{"compound": "RbNbS3", "space_group": "Cmc21", "method": "r2SCAN", "volume [Å³ per atom]": 26.9}
{"compound": "Ca2Rh2Zn", "space_group": "C2/c", "method": "r2SCAN", "share of sunlight that a flat surface absorbs [%]": 46, "plasmonic quality −ε1/ε2 at 250 nm": 0.47, "reflectance at 250 nm [%]": 42, "transmittance of daylight through a film 10 nm thick [%]": 28, "contrast of the reflectance between polarisations at 250 nm [points]": 9}
{"compound": "ZrTe5", "space_group": "Cmcm", "method": "optB86b-vdW", "volume [Å³ per atom]": 33.5}
{"compound": "BaSrNiCu", "space_group": "P63mc", "method": "r2SCAN", "calculated band gap [eV]": 0.00}
{"compound": "Ti3InB", "space_group": "Pm-3m", "method": "phonons alone in PBEsol, at 300 K", "mean free path of electrons at 300 K [nm]": 3.1}
{"compound": "LaNbO4", "space_group": "P21/c", "method": "HSE06", "calculated band gap [eV]": 4.79, "experiment": "LaNbO4 (C2/c): optical gap = 4.35 eV (from a fit that allows for excitons, at an unstated temperature, by diffuse reflectance, on a powder)"}
{"compound": "NaAlSiO4", "space_group": "Pca21", "method": "r2SCAN+rVV10", "density [g/cm³]": 2.61, "energy above competing phases [meV/atom]": 19, "cohesive energy [eV/atom]": 5.99, "experiment": "NaAlSiO4 (nepheline, hexagonal, P63): density = 2.619 g/cm³"}
{"compound": "NaSbTe2", "space_group": "C2/c", "method": "HSE06", "calculated band gap [eV]": 0.72, "experiment": "NaSbTe2 (alloy, Fm-3m): band gap = 0.47 eV"}
{"compound": "KBaCu2P2", "space_group": "P-3m1", "method": "r2SCAN", "calculated band gap [eV]": 0.00}
{"compound": "rock salt LiCl", "space_group": "Fm-3m", "method": "LDA", "depth of absorption at 30.4 nm by TDDFT [nm]": 468.6, "depth of absorption at 58.4 nm by TDDFT [nm]": 10.0, "reflectance at 30.4 nm by TDDFT [%]": 0.25, "reflectance at 58.4 nm by TDDFT [%]": 9.7, "depth of absorption at 30.4 nm over that at 58.4 nm": 46.7}
{"compound": "CaIn2P2", "space_group": "P-6m2", "system": "NSP calculation", "method": "r2SCAN", "energy of formation [eV per atom]": -0.71}
{"compound": "orthorhombic NaOH", "method": "the Bethe-Salpeter equation for an X-ray absorption spectrum (on r2SCAN's bands)", "cross-section at the first peak of the O K edge by the Bethe-Salpeter equation [Mb]": 1.317}